First-principles data

Compound & Space group & Functional & V/N [Å^3/atom] & experimental value \\
\hline
orthorhombic VW & Cmmm & PBEsol & 14.4 & - \\
monoclinic LiNbO$_{3}$ & C2/c & SevenNet-0 (machine-learned potential) & 12.6 & LiNbO3 (R3c): volume 10.62 Å³/atom (293 K, diffraction) \\
brookite TiO$_{2}$ & - & PBEsol & 10.6 & volume 10.72 Å³/atom (diffraction) \\
A-type La$_{2}$O$_{3}$ & - & LDA & 15.8 & La2O3 (Ia-3): volume 18.62 Å³/atom (diffraction) \\
tetragonal Rb$_{2}$KAuO & P4/mmm & PBEsol & 31.0 & - \\
orthorhombic WGeSi & Cmmm & PBE & 14.6 & - \\
trigonal CaCd$_{2}$Sb$_{2}$ & P$\bar{3}$m1 & PBEsol & 27.7 & volume 28.44 Å³/atom (diffraction) \\
HfSiO4 & Cmmm & PBEsol & 10.2 & HfSiO4 (I41/amd): volume 10.73 Å³/atom (diffraction) \\
β-Sn-type InSb & - & PBE & 28.3 & InSb (F-43m): volume 34.12 Å³/atom (diffraction) \\
Ga4AlAs5 & I-4 & PBEsol & 23.0 & - \\
FeSi-type OsSi & P2$_{1}$3 & PBE & 13.8 & volume 13.22 Å³/atom (diffraction) \\
BeAl2O4 & P21/m & LDA & 10.0 & BeAl2O4 (Pnma): volume 8.14 Å³/atom (diffraction) \\